Computed values

Crystal & Space group & System & Functional & Remark & Result & observed \\
\hline
ordered Mg0.5Zn0.5Se & P4/mmm, No. 123 & - & optB88-vdW & - & volume 20 Å³/atom & - \\
Nb2MoReSeS7 & - & isolated sheet, both in-plane lattice constants changed by -1.5% & DFT (PBEsol) & doubtful & work function 5.4 eV & - \\
WNi & R-3m & - & DFT (PBEsol) & - & formation energy 0.2 eV/atom & - \\
CoP & Pnma, No. 62 & - & DFT (PBE) & doubtful: it includes the strain energy of another functional's geometry & formation energy -0.6 eV/atom & formation enthalpy -35 kcal/mol (298 K) \\
wurtzite ZnTe & P63mc, No. 186 & under uniaxial strain of -1% in the [0001] direction & PET-OMat-S+D3(BJ) (machine-learned potential) & without LO-TO splitting & highest zone-center phonon frequency 189 cm-1 & unstrained ZnTe (zinc blende, F-43m): highest zone-centre phonon 177 cm⁻¹ (single crystal, 300 K, off-resonance Raman) \\
Ag2Hg & P-6m2 & - & DFT (LDA) & - & density of states within about 0.2 eV of the Fermi level 0.314 states/eV per atom & - \\
Sn2GeSiO8 & C2, No. 5 & +1.5% equibiaxial strain in (100) & HSE06@PBE & - & calculated band gap 4.4 eV & - \\
delafossite CuScO2 & R-3m, No. 166 & - & SevenNet-l3i5 (machine-learned potential) & - & volume 13 Å³/atom & volume 12.75 Å³/atom (diffraction) \\
PbO & - & isolated sheet & rev-vdW-DF2 & - & ionization energy 4.7 eV & - \\
lacunar spinel Mo4GaSe8 & - & - & HSE03 & - & net magnetic moment 0.1 μB/atom & - \\
NbSe2 & - & isolated sheet & DFT (LDA) & - & density of states within about 0.2 eV of the Fermi level 0.698 states/eV per atom & - \\
AuBiAsBr & R3m, No. 160 & under uniaxial strain of +1.6% in the [1-100] direction & PBE+D3(BJ) & - & volume 27 Å³/atom & - \\